Simulation summary

According to PBE+D3, α-cesium lead iodide has an atomic volume of 50.5 Å³ per atom. In experiments on CsPbI3 (Pnma), the volume is 44.51 Å³/atom (295 K, diffraction).